DFT results

r2SCAN+rVV10 run on AgFeSe2 in P-4m2 (remark: or more) finished: hole mass in the heaviest direction = 50 mₑ
r2SCAN+rVV10 run on PdIBr in Pc finished: hole mass in the heaviest direction = 3.46 mₑ, density-of-states mass of the holes = 1.31 mₑ, holes' distance to the next band at their edge = 0.25 eV, holes' least distance to the next band, among the states near their edge = 0.04 eV
r2SCAN+rVV10 run on CaNaI3 in R3c finished: hole mass in the heaviest direction = 2.79 mₑ, holes' distance to the next band at their edge = 0.06 eV, electrons' least distance to the next band, among the states near their edge = 0.12 eV, holes' least distance to the next band, among the states near their edge = 0.00 eV, distance from the electrons' edge to the other spin's = 0.00 eV, distance from the holes' edge to the other spin's = 0.00 eV
r2SCAN+rVV10 run on defect chalcopyrite CdGa2S4 in I-4 finished: hole mass in the heaviest direction = 1.38 mₑ, holes' distance to the next band at their edge = 0.00 eV, electrons' least distance to the next band, among the states near their edge = 1.05 eV, holes' least distance to the next band, among the states near their edge = 0.00 eV; vs observed: hole mass = 0.59 m_e (single crystal, 10 K, analysis of measured exciton spectra)
r2SCAN run on LuY(BO3)2 in R-3 finished: hole mass in the heaviest direction = 2.62 mₑ, holes' distance to the next band at their edge = 0.80 eV, electrons' least distance to the next band, among the states near their edge = 0.51 eV, holes' least distance to the next band, among the states near their edge = 0.30 eV, distance from the electrons' edge to the other spin's = 0.00 eV, distance from the holes' edge to the other spin's = 0.00 eV
r2SCAN run on Bi2TlRbS4 in C2 finished: hole mass in the heaviest direction = 1.03 mₑ, holes' distance to the next band at their edge = 0.82 eV, electrons' least distance to the next band, among the states near their edge = 0.24 eV, holes' least distance to the next band, among the states near their edge = 0.60 eV, distance from the electrons' edge to the other spin's = 0.00 eV, distance from the holes' edge to the other spin's = 0.00 eV
r2SCAN+D4 run on CdGa2Se4 in R-3m (remark: or more) finished: hole mass in the heaviest direction = 50 mₑ
r2SCAN+rVV10 run on manganese(III) bromide in R3 finished: hole mass in the heaviest direction = 9.85 mₑ, holes' distance to the next band at their edge = 0.15 eV, electrons' least distance to the next band, among the states near their edge = 0.12 eV, holes' least distance to the next band, among the states near their edge = 0.00 eV
r2SCAN+rVV10 run on barium trisulfide in P-42_1m finished: hole mass in the heaviest direction = 1.60 mₑ, holes' distance to the next band at their edge = 0.00 eV, electrons' least distance to the next band, among the states near their edge = 0.08 eV, holes' least distance to the next band, among the states near their edge = 0.00 eV, distance from the electrons' edge to the other spin's = 0.00 eV, distance from the holes' edge to the other spin's = 0.00 eV
r2SCAN run on Zn4P2Se in P4_2/nmc finished: hole mass in the heaviest direction = 0.88 mₑ, holes' distance to the next band at their edge = 0.00 eV, electrons' least distance to the next band, among the states near their edge = 0.00 eV, holes' least distance to the next band, among the states near their edge = 0.00 eV, mean mass of the heavier carrier = 0.61 mₑ
r2SCAN+rVV10 run on Ga3P3Se2S10 in P1 finished: hole mass in the heaviest direction = 2.99 mₑ, holes' distance to the next band at their edge = 0.29 eV, electrons' least distance to the next band, among the states near their edge = 0.59 eV, holes' least distance to the next band, among the states near their edge = 0.09 eV, distance from the electrons' edge to the other spin's = 0.00 eV, distance from the holes' edge to the other spin's = 0.00 eV
r2SCAN run on Cu2BaO2 in C2/m finished: hole mass in the heaviest direction = 5.87 mₑ, density-of-states mass of the holes = 1.28 mₑ, holes' distance to the next band at their edge = 0.76 eV, holes' least distance to the next band, among the states near their edge = 0.67 eV
r2SCAN run on PbGe3S4 in Pm finished: hole mass in the heaviest direction = 3.78 mₑ, holes' distance to the next band at their edge = 0.55 eV, electrons' least distance to the next band, among the states near their edge = 0.54 eV, holes' least distance to the next band, among the states near their edge = 0.33 eV, distance from the electrons' edge to the other spin's = 0.00 eV, distance from the holes' edge to the other spin's = 0.00 eV
r2SCAN run on TlInS2 in I-42d finished: hole mass in the heaviest direction = 1.00 mₑ, holes' distance to the next band at their edge = 0.76 eV, electrons' least distance to the next band, among the states near their edge = 0.28 eV, holes' least distance to the next band, among the states near their edge = 0.34 eV
r2SCAN run on CrAuS2 in R-3m finished: hole mass in the heaviest direction = 0.85 mₑ, holes' distance to the next band at their edge = 0.00 eV, electrons' least distance to the next band, among the states near their edge = 0.54 eV, holes' least distance to the next band, among the states near their edge = 0.00 eV
r2SCAN run on hexagonal diyttrium dioxide sulfide finished: hole mass in the heaviest direction = 6.62 mₑ, holes' distance to the next band at their edge = 0.00 eV, electrons' least distance to the next band, among the states near their edge = 2.03 eV, holes' least distance to the next band, among the states near their edge = 0.00 eV
r2SCAN+rVV10 run on HgMgCs2Br6 in Fm-3m finished: hole mass in the heaviest direction = 1.95 mₑ, holes' distance to the next band at their edge = 0.00 eV, electrons' least distance to the next band, among the states near their edge = 4.46 eV, holes' least distance to the next band, among the states near their edge = 0.00 eV
a calculation of effective masses (r2SCAN on HSE06's structure, without spin-orbit coupling) run on SrZnSn2O6 in R3 (remark: or more) finished: hole mass in the heaviest direction = 50 mₑ
r2SCAN run on SnCaN2 in R-3m finished: hole mass in the heaviest direction = 0.856 mₑ, holes' distance to the next band at their edge = 0.47 eV
r2SCAN+rVV10 run on CuTe2Br in P2_1/c finished: hole mass in the heaviest direction = 2.43 mₑ, holes' distance to the next band at their edge = 0.15 eV, electrons' least distance to the next band, among the states near their edge = 0.23 eV, holes' least distance to the next band, among the states near their edge = 0.00 eV, mean electron mass within the layers = 0.95 mₑ
r2SCAN+rVV10 run on 4H-gallium monoselenide finished: hole mass in the heaviest direction = 1.59 mₑ, holes' distance to the next band at their edge = 0.79 eV, electrons' least distance to the next band, among the states near their edge = 0.01 eV, holes' least distance to the next band, among the states near their edge = 0.35 eV, mean electron mass within the layers = 0.28 mₑ; vs observed: GaSe (P63mc): hole mass = 1.33 m_e (film, 2 layers, in the basal plane, room-temperature ARPES)
r2SCAN+rVV10 run on tetradymite-type Sb2Te2Se in R-3m finished: hole mass in the heaviest direction = 0.141 mₑ, holes' distance to the next band at their edge = 1.45 eV, mean hole mass within the layers = 0.14 mₑ
r2SCAN+rVV10 run on magnesium monosulfide in F-43m finished: hole mass in the heaviest direction = 1.56 mₑ, holes' distance to the next band at their edge = 0.00 eV, electrons' least distance to the next band, among the states near their edge = 4.30 eV, holes' least distance to the next band, among the states near their edge = 0.00 eV
r2SCAN+rVV10 run on CaBiO3 in R3 finished: hole mass in the heaviest direction = 2.55 mₑ, holes' distance to the next band at their edge = 1.53 eV, electrons' least distance to the next band, among the states near their edge = 3.24 eV, holes' least distance to the next band, among the states near their edge = 1.41 eV, mean mass of the heavier carrier = 1.80 mₑ